compound  symmetry  experimental value  functional  result
Na9Al3Sb2As4  Ibam  -  r2SCAN+rVV10  density 3.06 g/cm³; energy above competing phases 9 meV/atom; cohesive energy 2.77 eV/atom
Nd2O3  R-3  Nd2O3 (P-3m1): density 7.24 g/cm³ (293 K)  r2SCAN  density 6.45 g/cm³; energy above competing phases 25 meV/atom
Mn13(As3O6)4(OH)14  P-1  -  r2SCAN+U+rVV10  exfoliation energy 10.3 meV/Å²; exfoliation energy without the dispersion term 2.4 meV/Å²
InGaN2  P-4m2  In0.5Ga0.5N (alloy, wurtzite, P63mc): band gap 1.75 eV (film, 295 K, optical absorption)  HSE06  calculated least direct gap 0.86 eV; calculated band gap with spin-orbit coupling 0.86 eV